DFT results

GGA-PBEsol predicts that YMnFeGe2 (I-4m2) (biaxially strained by +0.75% in the (001) plane) has a unit cell dimension a of 3.917 Å, a c of 10.39 Å, a calculated density of 7.186 g/cc, an average nearest-neighbor distance of 2.501 Å, a d_min(Fe–first shell) of 2.364 Å and a largest Fe–ligand distance in the first coordination shell of 2.364 Å. r²SCAN gives PdNiSn2 (P4mm) a unit cell dimension a of 3.660 Å, a c of 5.367 Å, a calculated density of 9.299 g/cc, an average nearest-neighbor distance of 2.635 Å, a d_min(Ni–first shell) of 2.673 Å and a largest Ni–ligand distance in the first coordination shell of 2.715 Å. GGA-PBEsol predicts that AgFeClBr3 (P1) has a unit cell dimension a of 5.754 Å, a lattice parameter b of 5.789 Å, a c of 6.701 Å, a calculated density of 4.076 g/cc and an average nearest-neighbor distance of 2.319 Å. r²SCAN predicts that LiLa2NbO6 (P21/c) has a unit cell dimension a of 5.615 Å, a lattice parameter b of 5.768 Å, a c of 9.701 Å, a calculated density of 6.116 g/cc, an average nearest-neighbor distance of 2.083 Å and a β angle of the conventional unit cell of 125.1 degrees. When it is measured, a = 5.616, b = 5.767 Å (293 K, neutron powder diffraction, on the paper's own axes). HSE06+D3 predicts that C16H11N3 (P-1) (at 3 GPa) has a unit cell dimension a of 8.122 Å, a lattice parameter b of 8.199 Å, a c of 8.518 Å, a calculated density of 1.625 g/cc, an average nearest-neighbor distance of 1.156 Å and a d_min(H–first shell) of 1.075 Å. r²SCAN gives Sn4CSi3 (Amm2) (-0.5% biaxial strain in the (001) plane) a unit cell dimension a of 4.050 Å, a lattice parameter b of 8.187 Å, a c of 11.65 Å, a calculated density of 4.909 g/cc, an average nearest-neighbor distance of 2.318 Å and a d_min(C–first shell) of 2.245 Å. r²SCAN gives Sc6Bi2SbTe3 (C2/m) a unit cell dimension a of 7.279 Å, a lattice parameter b of 12.57 Å, a c of 7.261 Å, a calculated density of 6.323 g/cc, an average nearest-neighbor distance of 2.926 Å and a β angle of the conventional unit cell of 109.5 degrees. r²SCAN predicts that In2Ga3NSb4 (R3m) has a unit cell dimension a of 4.278 Å, a c of 52.81 Å, a calculated density of 5.592 g/cc and an average nearest-neighbor distance of 2.517 Å. r²SCAN predicts that Ni3In (P63/mmc) (at 8 GPa) has a unit cell dimension a of 5.207 Å, a c of 4.135 Å, a calculated density of 9.950 g/cc, an average nearest-neighbor distance of 2.490 Å, a d_min(Ni–first shell) of 2.452 Å and a largest Ni–ligand distance in the first coordination shell of 2.755 Å. Experimentally, Ni3In (P63/mmc) at ambient pressure has a = 5.332, c = 4.234 Å. r2SCAN+D3(BJ) gives PtNb2S6 (C2/m) (biaxially strained by -1.2% in the (001) plane) a unit cell dimension a of 11.69 Å, a lattice parameter b of 3.232 Å, a c of 9.908 Å, a calculated density of 5.624 g/cc, an average nearest-neighbor distance of 2.393 Å and a d_min(Nb–first shell) of 2.468 Å. HSE gives Cu2HgSiSeS2Te (Cm) (+1% uniaxial strain along [001]) a unit cell dimension a of 8.171 Å, a lattice parameter b of 8.028 Å, a c of 6.822 Å, a calculated density of 5.767 g/cc, an average nearest-neighbor distance of 2.320 Å and a d_min(S–first shell) of 2.149 Å. r²SCAN predicts that Hg5STe4 (Imm2) (+3% biaxial strain in the (010) plane) has a unit cell dimension a of 4.708 Å, a lattice parameter b of 22.28 Å, a c of 6.603 Å, a calculated density of 7.408 g/cc, an average nearest-neighbor distance of 2.760 Å and a d_min(Hg–first shell) of 2.612 Å. GGA-PBEsol gives Ge2BiSbTe6 (Cm) a unit cell dimension a of 23.28 Å, a lattice parameter b of 4.147 Å, a c of 6.067 Å, a calculated density of 7.041 g/cc, an average nearest-neighbor distance of 2.933 Å and a β angle of the conventional unit cell of 90.01 degrees. r²SCAN gives Cu2CoI4 (Fmm2) (biaxially strained by +1.5% in the (001) plane) a unit cell dimension a of 8.684 Å, a lattice parameter b of 8.688 Å, a c of 11.58 Å, a calculated density of 5.274 g/cc, an average nearest-neighbor distance of 2.597 Å and a d_min(Cu–first shell) of 2.613 Å. HSE predicts that MgLa2O4 (Cmce) has a unit cell dimension a of 5.501 Å, a lattice parameter b of 12.40 Å, a c of 5.610 Å, a calculated density of 6.355 g/cc and an average nearest-neighbor distance of 2.149 Å. GGA-PBE gives Nd3FeAlS7 (P63) a unit cell dimension a of 9.753 Å and a c of 6.285 Å. GGA-PBEsol predicts that RbTl2TaSe4 (I-42m) has a unit cell dimension a of 7.800 Å, a c of 8.219 Å, a calculated density of 6.582 g/cc and an average nearest-neighbor distance of 2.717 Å. GGA-PBEsol predicts that Mn5FePt2Ni8 (P-1) (biaxially strained by -3% in the (001) plane) (remark: doubtful) has a unit cell dimension a of 4.243 Å, a lattice parameter b of 6.540 Å, a c of 6.839 Å, a calculated density of 11.06 g/cc, an average nearest-neighbor distance of 2.452 Å and a d_min(Ni–first shell) of 2.441 Å. r²SCAN predicts that NbMo2Pt2Al4 (C222) (at 4 GPa) has a unit cell dimension a of 4.718 Å, a lattice parameter b of 8.425 Å, a c of 6.896 Å, a calculated density of 9.485 g/cc, an average nearest-neighbor distance of 2.621 Å and an average distance from the Mo site to its 10 nearest neighbors of 2.724 Å. r2SCAN+D3(BJ) predicts that C6H9N5Pd (P-1) (at 2 GPa) has a unit cell dimension a of 6.356 Å, a lattice parameter b of 7.061 Å, a c of 8.586 Å, a calculated density of 2.325 g/cc, an average nearest-neighbor distance of 1.142 Å and a d_min(H–first shell) of 1.016 Å. Experiment gives C6H9N5Pd (P-1) a = 6.906, b = 7.371, c = 8.784 Å (150 K, X-ray diffraction, on the paper's own axes). r²SCAN gives Fe3GaN (Cmcm) (biaxially strained by +1.5% in the (001) plane) a unit cell dimension a of 2.856 Å, a lattice parameter b of 10.19 Å, a c of 7.618 Å, a calculated density of 7.529 g/cc, an average nearest-neighbor distance of 2.049 Å and a d_min(Ga–first shell) of 2.488 Å. rVV10 predicts that V2SnPt2Se10 (Cm) has a unit cell dimension a of 22.57 Å, a lattice parameter b of 3.733 Å, a c of 8.550 Å, a calculated density of 6.806 g/cc, an average nearest-neighbor distance of 2.549 Å and a β angle of the conventional unit cell of 108.5 degrees. r²SCAN predicts that Ru3PtAl4 (R-3m) (biaxially strained by +0.75% in the (0001) plane) has a unit cell dimension a of 4.259 Å, a c of 20.64 Å, a calculated density of 9.314 g/cc, an average nearest-neighbor distance of 2.557 Å, a d_min(Ru–first shell) of 2.517 Å and a largest Ru–ligand distance in the first coordination shell of 3.033 Å. r²SCAN predicts that Sr2W3O8 (C2/m) has a unit cell dimension a of 12.33 Å, a lattice parameter b of 5.864 Å, a c of 4.957 Å, a calculated density of 8.167 g/cc, an average nearest-neighbor distance of 2.086 Å and a β angle of the conventional unit cell of 104.1 degrees.